Simulation summary

When tetragonal CaPbSe2 in P4/mmm (in the SrPbSe2 lattice) is calculated with HSEsol, the calculated band gap is 1.23 eV.
We ran DFT (PBEsol) on trigonal Pt9Cd2In in P-3m1 and found that its longitudinal speed of sound in a polycrystal is 4.141 km/s, its transverse speed of sound in a polycrystal is 1.902 km/s and its elastic Debye temperature is 254.3 K.
When tetragonal AgCuCdSnSe4 in I-4 is calculated with DFT (PBEsol), the bulk modulus is 58 GPa.
When orthorhombic CaAuLi in Imm2 (P = 4.5 GPa) is calculated with DFT (PBEsol), the calculated band gap is 0.00 eV. Measurements on CaAuLi (Pnma) at ambient pressure find a band gap of 0 eV (metallic, no gap).